DFT results

the α-quartz silica(0001) surface (thickness t = 9.1 Å) was studied in HSE06@PBE, where its electron affinity equals 4.11 eV. In experiments on SiO2 (phase not stated), the electron affinity is 0.9 eV.
A neutral N vacancy in θ-tantalum nitride [P-6m2] (36-atom simulation cell) was studied in PBE (remark: doubtful), where its density of states within about 0.4 eV of the Fermi energy equals 0.168 states/eV per atom.
A sheet of WMoS3Se [Cm] (1 layer) was studied in PBE (remark: doubtful: it includes the strain energy of another functional's geometry), where its E_f equals -0.83 eV atom⁻¹.
Within HSE06, the (11-20) surface of B2NP [R3m] (8.7 Å film) is found to have an ionization potential (IP) of 5.31 eV.
cadmium thioaluminate [C2] was studied in PBEsol, where its volume equals 22.1 Å³/atom. As measured, CdAl2S4 (I-4) has a volume of 22.82 Å³/atom (diffraction).
Within PBE, the (001) surface of IrSi [P213] (4.7 Å film) is found to have an electron affinity of 4.73 eV.
Within r²SCAN, Y substituting for Ba in BaSb2O6 [P-31m] (1 in 6) is found to have a substitution energy E_sub of 1.12 eV.
Pb4HfZrTi2O12 [Imm2] was studied in r²SCAN (remark: doubtful: it includes the strain energy of another functional's geometry), where its E_f equals -2.70 eV atom⁻¹.
Within AM05, a neutral Cu vacancy (site 2 of 2) in Cu2ZnSnS4 [I-4] (32-atom cell, from the pure elements) (remark: doubtful: it includes the strain energy of another functional's geometry) is found to have a ΔEf of 0.83 eV.
tetragonal stannous fluoride was studied in PBEsol, where its calculated energy band gap equals 3.08 eV.
Within rigid-ion Morse (force field), the θ-alumina(100) surface (thickness t = 22.9 Å) is found to have a surface formation energy of 1.73 J m-2. Experiment gives Al2O3 (phase not stated) a mean surface energy of 0.905 J/m² (polycrystal).
A sheet of GaS [R-3m] (2 layers) was studied in LDA, where its ionization potential (IP) equals 6.08 eV. Measurements on GaS (P63/mmc) find an ionisation energy of 6.5 eV.